First-principles data

YFe4Ni8 (I4/mmm)
functional: DFT (r2SCAN)
density: 8.18 g cm⁻³
formation energy ΔEcp relative to the most competing phases: 19 meV/atom
E_coh: 4.79 eV per atom
electronic density of states at the Fermi level N(EF): 0.67 per eV per atom

cubic AlAs
functional: DFT (r2SCAN)
cell volume per atom: 23 Å³/atom
experiment: volume = 22.67 Å³/atom (diffraction)

BaC6 (R-3m)
functional: DFT (r2SCAN)
E_form: -0.1 eV per atom

Ba2CdWO6 (R-3)
functional: PBE0
net magnetic moment μ: 0.0 Bohr magnetons per atom

NO2 (P2_1/m)
functional: r²SCAN+D4
E_form: -0.1 eV per atom

Tl2InBr3 (P-3m1)
functional: r²SCAN+rVV10
net magnetic moment μ: 0.0 Bohr magnetons per atom

MgCl2·2H2O (C2/m)
functional: rev-vdW-DF2
E_form: -1.4 eV per atom
experiment: formation enthalpy = -1.474 eV/atom (298.15 K, solution calorimetry)

K2MnS6 (R-3)
functional: DFT (r2SCAN)
net magnetic moment μ: 0.0 Bohr magnetons per atom